Formula, Symmetry, System, experiment, Method, Remark, Theoretical energy gap [eV]
Si2HCl5, P21/c, -, -, r2SCAN+D4, -, 5.38
tetragonal KLaTe₄, "P4/nbm, #125", -, -, HSE, -, 0.88
orthorhombic La₄PtO₈, "Cmmm, #65", lattice parameters set to La₄NiO₈ values, -, GGA-PBEsol, -, 1.36
tetragonal ordered Cd₀.₄Mg₀.₆Se, "I-4m2, #119", -, -, evGW@r2SCAN, -, 2.97
In3ScO6, R-3, -, -, TPSS, -, 2.04
tetragonal UPSe, "P4/nmm, #129", +0.8% strain applied along the [001] axis, -, LDA, -, 0.00
Fr5BrClI3, P1, P1 order with 40% unlike pairs, -, r2SCANh, -, 4.59
monoclinic KAg₂AuS₂, "C2/c, #15", -, -, HSE, -, 2.41
tetragonal BaAgPO₄, "P-42c, #112", -, -, HSE, -, 3.96
rhombohedral SnPbAs₂, "R3m, #160", lattice parameters set to SnSbAs₂ values, -, HISS, -, 0.00
tetragonal CoGaGe, "P4/nmm, #129", (001)-plane biaxial strain: +2.4%, -, rMS-RPBEl, -, 0.00
CaO, Pm-3m, -, "CaO (Fm-3m): band gap 6.9 eV (direct, optical)", r²SCAN, -, 3.28
Ti2WCN2, I4mm, at 8 GPa, -, HSE, -, 0.00
monoclinic Sr₂YScAu₄Zn₄, "C2/m, #12", -, -, r²SCAN, -, 0.00
rhombohedral CBrAs, "R3m, #160", (0001)-plane biaxial strain: -1%, -, HSE06+D3, -, 3.96
trigonal Ti₆Al₂O, "P-3m1, #164", P = 3 GPa, -, r²SCAN, -, 0.00
tetragonal Cu₄UO₅, "I4/m, #87", -, -, r2SCAN+D4, -, 0.49
tetragonal Hf₄CO, "I4₁md, #109", -, -, GGA-PBEsol, -, 0.00
monoclinic SiO₂, "Cc, #9", -, "SiO2 (quartz, P3121): band gap 9.0 eV (approximate)", evGW0@r2SCAN, -, 9.11
ordered Sb₂S₁.₅Se₁.₅, -, "ultrathin sheet, under an in-plane biaxial strain of +1%", -, GGA-PBEsol, -, 0.89
BaTiSe3, P3m1, -, BaTiSe3 (P31c): band gap 0.2 eV (lowest absorption edge in polarised infrared transmission), LAK, -, 0.71
cubic HgSe₂, "Fm-3m, #225", -, -, HSE, -, 0.00
tetragonal In₂GaBAs₄, "I-42m, #121", -, -, HISS+SOC, -, 0.84
monoclinic Sr₂LuInTe₄, "P2/m, #10", P = 1 GPa, -, HSE12s, doubtful: the gap is so narrow that the bands may be crossed or inverted, 0.13